Compound & Space group & Functional & Average volume per atom [Å3/atom] & lab value \\
\hline
Zn4PS2Br & I-42m & r²SCAN & 21.2 & - \\
Co3Ni2Ga4Ge2 & #71 & r²SCAN & 12.7 & - \\
KPa2ScP4 & #166 & r²SCAN & 23.9 & - \\
LiPtRhO4 & P2/m & r²SCAN & 11.6 & - \\
Al31VTe18S30 & P1 & r²SCAN & 26.4 & - \\
TlYTeSe & P63mc & r²SCAN+rVV10 & 31.4 & - \\
GdAg16In14GaSe16S16 & #1 & r²SCAN+rVV10 & 25.7 & - \\
CsSc4O2N3 & #194 & r²SCAN+rVV10 & 13.1 & - \\
YNi3Rh3As4 & #187 & r²SCAN & 14.6 & - \\
NiAlTe2 & P-3m1 & r²SCAN+rVV10 & 25.8 & - \\
Ti2AlGeSbTe & #115 & r²SCAN & 19.3 & - \\
Co2Ir5Zn & #187 & r²SCAN & 13.5 & - \\
titanium(IV) oxysulfate & #85 & r²SCAN+U & 11.3 & TiO(SO4) (Pnma): volume = 12.95 Å³/atom (298 K, diffraction) \\
YZrN2 & #166 & r²SCAN & 13.2 & - \\
VO & Pmmn & r²SCAN & 9.7 & VO (Fm-3m): volume = 8.74 Å³/atom (diffraction) \\
Ge20Si3 & #223 & HSE & 25.4 & - \\